DFT results

| formula | space group | system | method | result | experimental value |
|---|---|---|---|---|---|
| monoclinic GdBrF2 | P2_1/m | - | DFT (r2SCAN) | average volume per atom 17.8 Å3/atom | - |
| Hf3ZrO8 | P1 | - | hybrid DFT (HSE06) | theoretical minimum direct band gap 6.05 eV; theoretical band gap in the presence of spin-orbit coupling 5.76 eV | - |
| monoclinic Sb2OSe2 | C2/m | - | hybrid DFT (HSE06) | theoretical minimum direct band gap 1.56 eV | - |
| tetragonal intermetallic TaAu8 | I4/mmm | - | DFT (r2SCAN) | magnetization M 0.00 μB/atom | - |
| cubic BaF2 | - | - | r2SCAN+rVV10 | theoretical minimum direct band gap 7.42 eV | smallest direct gap 11.0 eV (far-UV reflectance) |
| trigonal SrTiTeO6 | P-31c | - | DD-r2SCANH with spin-orbit coupling | theoretical E_gap 5.66 eV | - |
| monoclinic calcium aluminum nitride (Ca3AlN3) | P2_1/c | - | DFT (r2SCAN) | ρ_calc 3.09 g/cm3; decomposition energy (negative if stable) -8 meV/atom; E_coh per atom 4.67 eV atom⁻¹ | density 2.993 g/cm³ (monoclinic, single crystal, calculated from X-ray cell) |
| triclinic zinc tantalum oxide (ZnTaO3) | P-1 | - | DFT (r2SCAN) | E_form -2.39 eV atom⁻¹ | - |
| tetragonal cesium chromium hydride (Cs2CrH5) | P4/mmm | - | r2SCAN+rVV10 | E_form -0.24 eV atom⁻¹ | - |
| monoclinic calcium silver oxide (CaAgO2) | C2/m | - | the study of doping limits (r2SCAN, against HSE06's band edges) | depth of the n-type pinning level below the bottom of the conduction band -0.43 eV | - |
| MnFe6Co5 | Cmmm | (132) surface | DFT (r2SCAN) | E_surf 2.53 J m⁻² | - |
| K2ZnGe2O6 | C2221 | - | DD-r2SCANH with spin-orbit coupling | DD-r²SCANH direct–fundamental gap difference E_g,dir − E_g 0.00 eV | - |